Simulation summary

We ran r2SCAN on orthorhombic Co₂CuAl (No. 69) and found that its unit-cell parameter a is 5.152 Å, its b-axis length is 5.155 Å, its lattice parameter c is 7.086 Å, its density is 7.356 g/cm^3, its average nearest-neighbor distance is 2.541 Å and its average distance d_avg from Cu to the 12 nearest atoms is 2.553 Å.
We ran MACE-MPA-0 (machine-learned potential) on tetragonal LaHgAsO (No. 129) and found that its lowest ω_opt(Γ) (< 0 if imaginary) is 29.15 cm-1.
When Ti5Mo (Cmmm) is calculated with PET-OMat-S (machine-learned potential), the V/N is 17.0 Å^3/atom.
We ran HSE06+BSE on tetragonal AcZn₂PN₄ (No. 121) (+1.5% biaxial strain in the (100) plane) and found that its real part of the complex refractive index at 589 nm with excitonic effects is 2.568.
When monoclinic Na₃Li₂InO₄ (No. 5) is calculated with vdW-DF-cx, the V/N is 14.3 Å^3/atom.
When orthorhombic HfVCN (No. 31) is calculated with r2SCAN, the E_f is -0.88 eV/atom.
When InVSe2 (P-6m2) (+1.5% shear strain between [0001] and [1-100]) is calculated with MACE-MPA-0 (machine-learned potential), the E_strained − E_unstrained is 0.127 meV atom⁻¹ and the stress in shear is 0.116 GPa.
When MgHf2Au3 (P4/mmm) (at 7.5 GPa) is calculated with PBEsol, the N(E) within ~0.2 eV of EF is 0.699 states/eV per atom.
We ran PBEsol on tetragonal LuPt₃B (No. 99) and found that its in-plane ρλ product is 22.45 10⁻¹⁶ Ω m², its c-axis resistivity–mean free path product is 18.78 10⁻¹⁶ Ω m², its νH is 0.376, its polycrystalline longitudinal sound velocity is 4.119 km s⁻¹, its S-wave velocity of the polycrystalline material is 1.839 km s⁻¹ and its Debye temperature from elastic wave velocities is 249.2 K.
We ran HSE06+D3(BJ) on rhombohedral Sb₂Se₂Te (No. 166) and found that its theoretical bandgap is 0.44 eV.
We ran TM on orthorhombic Cu₃Al₅ (No. 42) and found that its theoretical bandgap is 0.00 eV.
When hexagonal PdAg (No. 187) is calculated with HSE06, the V/N is 16.2 Å^3/atom.
In experiments on HfN (Fm-3m), the plasma energy is 8.09 eV (film, 295 K, Drude-Lorentz fit to published optical spectra) and the plasma energy is 8.01 eV (film, 295 K, Drude-Lorentz fit to published optical spectra). We ran PBEsol on rock-salt HfN (Fm-3m) (+2% biaxial strain in the (111) plane) and found that its N(E) within ~0.2 eV of EF is 0.300 states/eV per atom, its Fermi velocity averaged over the Fermi surface is 10.79 10⁵ m/s, its polarization-averaged intraband plasma energy is 9.026 eV, its Drude ħω_p (ab-plane component) is 9.017 eV, its intraband plasma energy for polarisation parallel to the c axis is 9.045 eV and its product of resistivity and electron mean free path, averaged over directions is 6.830 10⁻¹⁶ Ω m².
We ran PBEsol on zircon-type YVO₄ and found that its E_f is -3.12 eV/atom.
We ran PBEsol on In3AlSb2As2 (R3m) (-2.4% biaxial strain in the (0001) plane) and found that its N(E) within ~0.2 eV of EF is 0.047 states/eV per atom, its E_strained − E_unstrained is 11.34 meV atom⁻¹ and its average in-plane normal stress (+ tensile, − compressive) is -2.608 GPa.
When tetragonal BSi₂P (No. 122) (-1.2% uniaxial strain along [100]) is calculated with PBEsol on HSE06 bands + SOC (remark: doubtful), the one-third of the trace of the electron mobility tensor at 300 K is 992.2 cm² V⁻¹ s⁻¹, the longitudinal electron mobility (parallel to stress, 300 K) is 665.7 cm² V⁻¹ s⁻¹, the mean transverse electron mobility (⊥ to the loading axis, 300 K) is 1156 cm² V⁻¹ s⁻¹, the hole mobility μh at 300 K (averaged over directions) is 1084 cm² V⁻¹ s⁻¹, the hole mobility parallel to the applied stress at 300 K is 1015 cm² V⁻¹ s⁻¹ and the mean transverse hole mobility μh (⊥ loading axis, T = 300 K) is 1118 cm² V⁻¹ s⁻¹.
We ran r2SCAN on Cd2STe (R3m) and found that its density is 5.306 g/cm^3, its average nearest-neighbor distance is 2.621 Å, its unit-cell parameter a is 4.391 Å, its lattice parameter c is 21.61 Å and its average Cd-site bond length (4 nearest neighbors) is 2.699 Å.
We ran PBEsol on hexagonal Ca₄Nb₂O₉ (No. 176) (remark: without LO-TO splitting) and found that its top zone-centre optical mode is 798 cm-1.
When BaPd2Cu3 (P6/mmm) (on the lattice of BaNi2Cu3) is calculated with WC, the N(E) within ~0.2 eV of EF is 0.276 states/eV per atom.
We ran PET-OMat-S (machine-learned potential) on tetragonal Ga₂AlP₃ (No. 119) (+0.75% biaxial strain in the (001) plane) and found that its V/N is 21.0 Å^3/atom.
We ran AM05 on tetragonal WMo₂Ni (No. 139) and found that its E_f is 0.21 eV/atom.
When Ti2SiGe (Pmmm) is calculated with HSE06, the N(E) within ~0.2 eV of EF is 0.337 states/eV per atom and the Fermi velocity averaged over the Fermi surface is 4.910 10⁵ m/s.
When hexagonal TiN (No. 187) is calculated with HSE06 (remark: without LO-TO splitting), the top zone-centre optical mode is 503 cm-1.
We ran HSE06 on cubic Ca₃GaO (No. 221) (-0.8% biaxial strain in the (001) plane) and found that its N(E) within ~0.2 eV of EF is 0.517 states/eV per atom.
When In2Ga2N3Sb (R3m) is calculated with PET-OMAD-S (machine-learned potential), the C44 is 23.28 GPa, the νH is 0.379, the polycrystalline longitudinal sound velocity is 4.419 km s⁻¹, the S-wave velocity of the polycrystalline material is 1.950 km s⁻¹ and the Debye temperature from elastic wave velocities is 255.0 K.
We ran r2SCAN+D3(BJ) on ScGa2 (Cmcm) and found that its E_f is -0.50 eV/atom.
We ran rVV10 on CuSnGe2O6 (R3) and found that its N(E) within ~0.2 eV of EF is 0.554 states/eV per atom, its shear modulus (VRH average) is 36.45 GPa, its Hill Young's modulus EH is 96.28 GPa, its C11 is 240.1 GPa, its C12 is 99.55 GPa and its C13 is 51.07 GPa.
When orthorhombic WRh (No. 51) is calculated with PBEsol, the νH is 0.282, the polycrystalline longitudinal sound velocity is 5.709 km s⁻¹, the S-wave velocity of the polycrystalline material is 3.144 km s⁻¹ and the Debye temperature from elastic wave velocities is 428.5 K.
When tetragonal Ga₄AlSb₅ (No. 82) is calculated with LDA, the S-wave velocity of the polycrystalline material is 2.502 km s⁻¹ and the Debye temperature from elastic wave velocities is 272.7 K.
We ran r2SCAN on cubic NbCoSi (No. 216) and found that its unit-cell parameter a is 5.595 Å, its density is 6.822 g/cm^3, its average nearest-neighbor distance is 2.423 Å, its min. Si–1NN distance is 2.423 Å and its longest Si bond length in the first coordination shell is 2.423 Å.
In the lab, ZnSe (cubic, F-43m) shows a density of 5.264 g/cm³ (single crystal, 300 K). We ran r2SCAN on ZnSe (Fm-3m) and found that its density is 6.381 g/cm^3, its average nearest-neighbor distance is 2.658 Å, its unit-cell parameter a is 5.316 Å and its average Se-site bond length (6 nearest neighbors) is 2.658 Å.
We ran PET-MAD-S 1.6 (machine-learned potential) on monoclinic Ge₃Sn₃Se₂Te₄ (No. 12) and found that its incompressibility is 27 GPa.